Calculated properties

| Crystal | Space group | Case | Functional | Remark | Result | measured |
|---|---|---|---|---|---|---|
| Ge1 In2 S5 Sn1 | R3m, rhombohedral | - | DFT-HSE06 | - | calculated band gap E_g 0.0 eV | - |
| ScInN2 | Pmmn | -2% uniaxial strain along [001] | OFR2 | - | mean atomic volume 12 Å³ per atom | - |
| Ca2 Mg1 Si3 | R-3m, rhombohedral | - | DFT-PBEsol | - | DOS near E_F (about ±0.2 eV) 0.325 states/eV per atom; arithmetic mean of the Voigt and Reuss shear moduli 38.90 GPa; modulus of elasticity (Hill average) 96.33 GPa; C11 102.2 GPa; C12 35.98 GPa; C13 31.53 GPa | - |
| Cu1 In1 Y1 | P6_3/mmc, hexagonal | - | DFT-HSE06 | without LO-TO splitting | highest optical phonon frequency at Γ 186 cm-1 | - |
| Mg1 N4 Sc2 Si1 | I-42m, tetragonal | - | r2SCAN+D3(BJ)-ATM | - | softest optical mode frequency at q = 0 (negative if unstable) 256.3 cm-1; average ε_∞ 5.359; directionally averaged long-wavelength refractive index 2.315; extraordinary minus ordinary refractive index 0.033 | - |
| Co1 Sc4 | I4/m, tetragonal | +0.5% (100) biaxial strain | MACE-MPA-0 (machine-learned potential) | - | softest optical mode frequency at q = 0 (negative if unstable) 96.29 cm-1 | - |
| Al3 As1 Ga1 N3 | P3m1, trigonal | (0001) biaxial strain, ε_∥ = -2.4%, ε_⊥ = 0 | PET-OMAD-S (machine-learned potential) | without LO-TO splitting | highest optical phonon frequency at Γ 727 cm-1 | - |
| Al1 Nb1 | Cmmm, orthorhombic | - | rSCAN | doubtful: it includes the strain energy of another functional's geometry | ΔE_f -0.4 eV atom⁻¹ | - |
| Bi1 Ir1 O6 Sr2 | P-1, triclinic | - | SevenNet-l3i5 (machine-learned potential) | not the ground state; without LO-TO splitting | highest optical phonon frequency at Γ 625 cm-1 | - |
| CaNa2S2 | P-3m1 | - | rev-vdW-DF2 | - | θ_D from the mean sound velocity 385.6 K | - |
| Sn5SiN8 | Pm | - | PET-MAD-S 1.6 (machine-learned potential) | - | maximum zone-centre vibrational frequency of the computational cell 908.2 cm-1 | - |
| cubic TiF3 | - | - | SevenNet-l3i5 (machine-learned potential) | - | mean atomic volume 15 Å³ per atom | TiF3 (R-3c): volume 14.53 Å³/atom (diffraction) |